First-principles data

When the neutral F vacancy (VF) in tetragonal AgAuF4 in I4/mcm (24-atom supercell, elemental reference states) is calculated with vdW-DF-cx (remark: doubtful: it includes the strain energy of another functional's geometry), the ΔEf is 2.91 eV.
When a Fe atom occupying a Mo lattice site (FeMo) in 3R-MoTe2 (dopant: Fe, 14.3%) is calculated with TASK, the M_tot per cell is 2 μ_B and the largest single-site spin moment (m_max) is 2.774 μ_B.
We ran r²SCAN+rVV10 on a 2D form of 1T-HfS2 in P-3m1 (3 ML) and found that its conduction band minimum below the vacuum level is 5.22 eV.
We ran HSE on monoclinic ScTaO4 in Pc and found that its calculated Eg is 4.52 eV.
We ran r²SCAN on tetragonal ordered PbZr0.5Ti0.5O3 in I4mm (remark: doubtful: the cell and its end members may not have kept one structure) and found that its mixing energy relative to PbTiO3 and PbZrO3 in the P4mm structure is 7.323 meV per atom.
We ran GGA-PBEsol on a 2D form of ordered Mo0.75W0.25Se0.5Te1.5 and found that its mean distance to the closest neighbouring atom is 2.662 Å, its thickness d from the bottommost to the topmost atom is 4.136 Å, its cell length a is 6.754 Å, its lattice parameter b is 12.22 Å, its mean nearest-neighbour (NN) distance of tungsten for a coordination number of 8 is 2.744 Å and its mean nearest-neighbour (NN) distance of molybdenum for a coordination number of 8 is 2.725 Å.
When monoclinic MgV2O6 in C2/m is calculated with LDA, the mean nearest-neighbour (NN) distance of vanadium for a coordination number of 4 is 1.749 Å.
We ran r²SCAN on the (11-20) surface of NiAuSn2 in P-3m1 (6.3 Å film) and found that its electron work function is 4.37 eV.
When orthorhombic RbAlO2 in Pna2_1 is calculated with PBE+D3(BJ), the conduction-band effective mass is 0.38 m_e.
We ran GGA-PBE on the (11-20) facet of trigonal ordered Cd0.5Zn0.5Te in P3m1 (11.3 Å thick film) and found that its ionization potential (IP) is 5.32 eV.
When Se substituting for As in PdAs2 in Pa-3 (1 in 16) is calculated with PET-OMAD-S (machine-learned potential), the ΔE_sub is -0.22 eV.
When Pb substituting for Ga (2-fold site) in PdGa5 in I4/mcm (1 in 20) is calculated with GGA-PBE, the electronic DOS in a window of about ±0.4 eV centered on the Fermi energy is 0.258 states/eV per atom.
When tetragonal HfZr3CN3 in I4mm is calculated with RPBE (remark: doubtful: it includes the strain energy of another functional's geometry), the enthalpy of formation is -1.58 eV/atom.
When the neutral Ti vacancy (VTi) in Ti2AlC MAX phase in P6_3/mmc (32-atom supercell) is calculated with GGA-PBE, the mean outward displacement of first-shell atoms from the defect site is 0.081 Å and the largest host-atom relaxation distance is 0.081 Å.
When the (001) facet of orthorhombic Cu2NiSn in Cmcm (4.3 Å thick film) is calculated with r²SCAN, the electron work function is 4.50 eV.
When orthorhombic Hf3P2 in Pnma is calculated with GGA-PBE, the electronic DOS in a window of about ±0.4 eV centered on the Fermi energy is 0.434 states/eV per atom.
We ran LDA on a neutral Zr vacancy in ZrSi2 in Cmcm (30-atom cell, Si-rich) (remark: doubtful: it includes the strain energy of another functional's geometry) and found that its ΔEf is 2.12 eV.
When NaLiTaNbO6 in R3 is calculated with LDA (remark: doubtful: it includes the strain energy of another functional's geometry), the mixing energy relative to NaLiTa2O6 and NaLiNb2O6 in the R3 structure is 0.920 meV per atom.
We ran rev-vdW-DF2 on a 2D form of monoclinic ordered Hf0.4Zr0.2Ti0.4S2 in C2 (2 ML) and found that its orientationally averaged effective hole mass (harmonic average) is 0.219 m_e.
When SnPtS4 in C2/m is calculated with LDA, the atomic volume is 19.7 Å3/atom.
When tetragonal NaYBi in I4/mmm is calculated with GGA-PBE, the electronic DOS in a window of about ±0.2 eV centered on the Fermi energy is 0.621 states/eV per atom.
When hexagonal LiAuSn in P6_3/mmc is calculated with GGA-PBE, the cell length a is 4.743 Å, the lattice constant c is 6.144 Å, the crystal density is 8.951 g cm⁻³, the mean distance to the closest neighbouring atom is 2.850 Å and the minimum interatomic distance is 2.738 Å. Experimentally, it has a = 4.671, c = 6.037 Å (diffraction).
When a Sn atom occupying a P lattice site (SnP) in rhombohedral Na4HgP2 in R-3m (1/8 substitution) is calculated with r²SCAN, the calculated maximum bandgap in the neighbourhood of the Fermi energy is 0.494 eV and the calculated energy separation between the highest filled and lowest empty states is 0.000 eV.
We ran LDA on rhombohedral TiSn2Se6 in R-3 and found that its electronic DOS in a window of about ±0.2 eV centered on the Fermi energy is 0.481 states/eV per atom.